DFT results

r2SCANh gives beryllium arsenide (space group No. 164) an atomic volume of 13.7 Å³/atom.

Experiment gives Ag2HgS2 (P21/c) a volume of 20.34 Å³/atom (diffraction). r2SCAN meta-GGA predicts that imiterite (Ag2HgS2) (space group P21/c) has an atomic volume of 20.7 Å³/atom.

r2SCAN+rVV10 gives FeB-type zirconium monogermanide an atomic volume of 18.6 Å³/atom.

GGA-PBEsol predicts that Ir3Ge7 (space group Im-3m) has an atomic volume of 16.3 Å³/atom.

r2SCAN+U gives Rb4V2O7 (space group No. 12) an atomic volume of 19.2 Å³/atom.

r2SCAN0 predicts that Mg(IO3)2·H2O (space group P21/c) has an atomic volume of 13.6 Å³/atom.

r2SCAN+rVV10 gives TiSnO4 (space group No. 65) an atomic volume of 11.2 Å³/atom.

Measurements on SnO2 (P42/mnm) find a volume of 11.91 Å³/atom (diffraction). r2SCAN meta-GGA gives SnO2 (space group I-42d) an atomic volume of 22.4 Å³/atom.